Calculated properties

compound, space group, system, expt., theory, remark, result
hexagonal Mo2Co3Ag intermetallic, P-6m2, with the lattice vectors of Mo2Co3Ni, -, AM05, "doubtful: the cells may be in different spin or electronic states, so their differences needn't come from the stated change", spin polarisation near the Fermi level -4.60 %; largest spin moment on one atom 0.585 μB
rhombohedral LaFeO3, R-3c, -, "LaFeO3 (Pnma): ordered moment = 3.77 μB (powder, for Fe, time-of-flight neutron diffraction)", r2SCAN+rVV10, -, spin polarisation near the Fermi level -17.38 %; largest spin moment on one atom 3.996 μB
SrFeF6, R-3, -, -, SOGGA11, -, spin polarisation near the Fermi level -100 %; largest spin moment on one atom 1.708 μB
cubic Nd3SiN, Pm-3m, -, -, PBEsol, -, spin polarisation near the Fermi level 96.34 %; shear modulus (Hill average) 44.32 GPa; Young's modulus (Hill average) 110.9 GPa; elastic constant C11 157.0 GPa; elastic constant C12 33.11 GPa; elastic constant C44 35.34 GPa